First-principles data

formula & symmetry & case & theory & remark & result & lab value \\
\hline
monoclinic Mg₃Cd₂HgS₆ & Cm & - & DD-RSH-CAM & - & calculated max. energy gap near EF 3.241 eV; calculated energy separation between the highest filled and lowest empty states 3.241 eV & - \\
monoclinic CdZn₂O₃ & Cc & Vac(O)⁰ center (site 2 of 3), 36-atom cell & DFT-HSE06 & - & calculated max. energy gap near EF 1.910 eV; calculated energy separation between the highest filled and lowest empty states 1.910 eV & - \\
stannite Cu₂CdGeTe₄ & - & - & DFT-HSE06 & doubtful & calculated max. energy gap near EF 0.754 eV & - \\
rhombohedral Ca₂SCl₂ & R3̄m & - & GW (G₀W₀@r2SCAN) & - & calculated max. energy gap near EF 6.391 eV; calculated energy separation between the highest filled and lowest empty states 6.391 eV & - \\
orthorhombic Ga₅AlP₆ & Pmm2 & - & DFT-HSE06 & - & calculated max. energy gap near EF 2.298 eV; calculated energy separation between the highest filled and lowest empty states 2.298 eV & - \\
orthorhombic ordered Mg₀.₂₅Zn₀.₇₅Te & Amm2 & Cd(Zn) center (site 1 of 2), 16.7% Cd & DFT-PBEsol & - & calculated max. energy gap near EF 1.117 eV; calculated energy separation between the highest filled and lowest empty states 1.117 eV & undoped Mg0.25Zn0.75Te (alloy, F-43m): band gap = 2.4 eV (UV-vis-NIR transmittance) \\
rhombohedral Sc₂VAlO₆ & R3 & - & DFT-HSE06 & doubtful & calculated max. energy gap near EF 3.039 eV & - \\
rhombohedral ordered Si₀.₅Ge₀.₅ & R3 & B(Si) center (site 3 of 4), 1 in 24 & DFT (LDA) & - & calculated max. energy gap near EF 0.357 eV; calculated energy separation between the highest filled and lowest empty states 0.000 eV & Si0.5Ge0.5 (alloy, amorphous): optical gap = 1.43 eV (film, hydrogenated a-Si,Ge:H, about 50 at.% Ge, magnetron sputtered, Tauc plot) \\
scheelite-type SrMoO₄ & I4₁/a & Ag(Sr) center, 1 in 4 & DD-r2SCANH & - & calculated max. energy gap near EF 3.322 eV; calculated energy separation between the highest filled and lowest empty states 2.785 eV; net spin magnetic moment per cell 1 μB; max. atomic spin moment ms 0.564 μB & - \\
HMnCl₃ & - & free-standing 2D crystal & HSE12 & - & calculated max. energy gap near EF 5.465 eV; calculated energy separation between the highest filled and lowest empty states 5.465 eV; max. atomic spin moment ms 4.627 μB & - \\
monoclinic ordered AlP₀.₂₅As₀.₃₇₅Sb₀.₃₇₅ & Cm & Se(Sb) center (site 1 of 3), 1 in 12 & DFT-r2SCAN & - & calculated max. energy gap near EF 1.235 eV; calculated energy separation between the highest filled and lowest empty states 0.000 eV & - \\
quadruple perovskite CaCu3Mn4O12 & Im-3 & Fe substituting for Mn, 12.5% Fe & DFT-HSE06 & doubtful: the moment doesn't fit the electron count, so bands are partly filled on this k-mesh & calculated max. energy gap near EF 0.925 eV; calculated energy separation between the highest filled and lowest empty states 0.000 eV; net spin magnetic moment per cell 19.75 μB; max. atomic spin moment ms 3.890 μB & - \\
orthorhombic Ga₂Al₂N₃P & Cmm2 & - & BEEF-vdW & - & calculated max. energy gap near EF 0.252 eV; calculated energy separation between the highest filled and lowest empty states 0.252 eV & - \\
monoclinic Ga₂Al₅N₇ & C2/m & - & r2SCAN+D3(BJ)-ATM & - & calculated max. energy gap near EF 3.771 eV; calculated energy separation between the highest filled and lowest empty states 3.771 eV & - \\
monoclinic ordered Ga₇.₅Al₄.₅Se₆S₅P & Cm & close pair & HSE06+D3(BJ) & - & calculated max. energy gap near EF 1.368 eV; calculated energy separation between the highest filled and lowest empty states 1.368 eV & - \\
monoclinic ordered CdSe₀.₆₂₅Te₀.₃₇₅ & Pm & Te(Se)⁰ center (site 2 of 5), 32-atom cell & PBE0-1/3+SOC & - & calculated max. energy gap near EF 2.196 eV; calculated energy separation between the highest filled and lowest empty states 2.196 eV & - \\
trigonal CaBi₂O₆ & P3̄1m & Heᵢ⁰ center, 27-atom cell & GW (G₀W₀@r2SCAN) & - & calculated max. energy gap near EF 2.758 eV; calculated energy separation between the highest filled and lowest empty states 2.758 eV & - \\
tetragonal SnGeSi & I4̄m2 & Vac(Si)⁰ center (next to 4 Ge), 30-atom cell & DFT-HSE06 & - & calculated max. energy gap near EF 0.466 eV; calculated energy separation between the highest filled and lowest empty states 0.000 eV & - \\
triclinic SnGe₅S₃Te₃ & P1 & P(Te) center (site 3 of 3), 1 in 12 & DFT-HSE06 & - & calculated max. energy gap near EF 0.494 eV; calculated energy separation between the highest filled and lowest empty states 0.000 eV & - \\
half-Heusler NbCoGe & - & W(Nb) center, 1 in 8 & RS-DDH & - & calculated max. energy gap near EF 1.151 eV; calculated energy separation between the highest filled and lowest empty states 0.000 eV & - \\
triclinic NbS₃ & - & - & DFT (LDA) & - & calculated max. energy gap near EF 0.218 eV; calculated energy separation between the highest filled and lowest empty states 0.218 eV & band gap = 1.0 eV (photoconduction edge) \\
monoclinic ordered In₀.₂₅Ga₀.₅Al₀.₂₅P & Pm & Hg(In) center, 1 in 4 & DFT-HSE06 & - & calculated max. energy gap near EF 1.679 eV; calculated energy separation between the highest filled and lowest empty states 0.000 eV & - \\
trigonal MgTiF₆ & P3̄1c & Bi(Ti) center, 1 in 6 & HSE12 & - & calculated max. energy gap near EF 2.704 eV; calculated energy separation between the highest filled and lowest empty states 2.024 eV; net spin magnetic moment per cell 1 μB; max. atomic spin moment ms 0.286 μB & - \\
Ruddlesden–Popper Sr₃Ti₂O₇ & I4/mmm & - & r2SCAN+D3(BJ)-ATM & - & calculated max. energy gap near EF 2.360 eV; calculated energy separation between the highest filled and lowest empty states 2.360 eV & band gap = 3.2 eV (layered perovskite) \\